C14H10O2N2Cl2 (P-1): calculated and measured properties

### Volume
| source | value | notes |
|---|---|---|
| experiment | 11.45 Å³/atom | 293 K, diffraction |
| experiment | 10.95 Å³/atom | 296 K, diffraction |
| r²SCAN+rVV10 | 10.32 Å³/atom | calculated |